Simulation summary

Zr-Ni compound ZrNi$_{7}$ [P$\bar{6}$m2]
functional: DFT-LDA
remark: doubtful: it includes the strain energy of another functional's geometry
heat of formation: -0.2 eV/atom

Fe-Co-Ni compound FeCo$_{2}$Ni$_{2}$ [R3m], biaxially strained by +1.5% in the (0001) plane
functional: HSEsol
remark: doubtful: the cells may be in different spin or electronic states, so their differences needn't come from the stated change
D(E) averaged from about 0.2 eV below to about 0.2 eV above E$_{F}$: 0.319 states/eV per atom
spin polarization near the Fermi level: -34.75 %
largest atomic spin magnetic moment: 3.118 μ_B

rock-salt YN [Fm-3m], -1.5% biaxial strain in the (111) plane, other dimensions held
functional: RS-DDH
calculated minimum direct energy gap: 1.162 eV
experiment: unstrained YN (Fm-3m): smallest direct gap 1.45 eV (powder, optical absorption edge)

coronene (C$_{24}$H$_{12}$), under 2 GPa pressure
functional: rVV10
remark: doubtful: the cell may not be fully relaxed; without LO-TO splitting
maximum zone-center phonon frequency (no LO-TO splitting): 3167 1/cm

C$_{7}$Ge$_{5}$ [Cm], biaxially strained by -1.2% in the (001) plane
functional: rSCAN
D(E) averaged from about 0.4 eV below to about 0.4 eV above E$_{F}$: 0.172 states/eV per atom

Ga-Sn compound Ga$_{5}$Sn$_{2}$ [C2/m]
functional: PET-OMAD-S (machine-learned potential)
frequency of the lowest Γ-point optical mode (negative values denote imaginary frequencies): 31.86 1/cm

lutetium(III) sulfide [R$\bar{3}$m], biaxially strained by +2% in the (0001) plane
functional: r2SCAN+rVV10
orientationally averaged effective hole mass (harmonic average): 0.859 m_e

As2O3 [P63mc], at 12 GPa
functional: hybrid DFT (HSE06)
calculated band gap: 2.2 eV
experiment: As2O3 (monoclinic, P21/c) at ambient pressure: band gap 4.0 eV